DFT results

We ran PBE on ordered Sn$_{1.5}$Ge$_{0.5}$SiN$_{4}$ (space group Pm) (-1.5% biaxial strain in the (001) plane) and found that its calculated E$_{gap}$ is 1.02 eV. We ran r2SCAN+D3(BJ) on GaInS$_{3}$ (space group R-3) and found that its average volume per atom is 19.9 Å³/atom. We ran PBE+D3 on cubic CdF$_{2}$ (on the lattice of CaF2) (remark: without LO-TO splitting) and found that its highest-frequency Γ mode without LO–TO splitting is 288 cm⁻¹. As measured, unstrained CdF2 (Fm-3m) has a highest zone-centre phonon of 315 cm⁻¹ (300 K, Raman scattering). When Co$_{3}$Ta (space group R-3m) is calculated with PBE, the average volume per atom is 12.0 Å³/atom. In the lab, it shows a volume of 12.21 Å³/atom (diffraction). We ran PBEsol on Sc2TaNbO8 (space group Pnc2) and found that its electron effective mass is 1.54 mₑ. When TaYO$_{4}$ (space group P2$_{1}$) (-1% biaxial strain in the (001) plane) is calculated with HSE06@PBE, the calculated E$_{gap}$ is 5.09 eV. As measured, unstrained TaYO4 (phase not stated) has an optical gap of 5.0 eV (luminescence excitation spectrum). When Ba2TiReO6 (space group Fm-3m) is calculated with PBEsol, the DOS within ~0.2 eV of E$_{F}$ is 0.437 states/eV per atom, the spin polarization near the Fermi level is 11.38 % and the highest spin moment of any atom is 0.159 μ_B. When ordered Hf$_{0.25}$Zr$_{0.25}$Ti$_{0.5}$O$_{2}$ (space group P-4m2) (-2.4% biaxial strain in the (110) plane) is calculated with r²SCAN, the average volume per atom is 12.5 Å³/atom. When Ge$_{2}$SnN$_{4}$ (space group Pm) is calculated with PET-OMat-S (machine-learned potential), the heat of formation is 0.07 eV/atom. When B20 FeSi (at 2 GPa) is calculated with MACE-MPA-0 (machine-learned potential) (remark: without LO-TO splitting), the highest-frequency Γ mode without LO–TO splitting is 393 cm⁻¹. Experimentally, FeSi (cubic B20, P213) at ambient pressure has a highest zone-centre phonon of 454 cm⁻¹ (single crystal, 4 K, far-infrared reflectivity). When SnTiMg$_{4}$O$_{8}$ (space group F-43m) is calculated with PW91, the calculated smallest valence-to-conduction band gap at the same k-point is 3.095 eV. When Au$_{7}$LiO$_{4}$ (space group C2/m) is calculated with MACE-MPA-0 (machine-learned potential), the average volume per atom is 17.3 Å³/atom.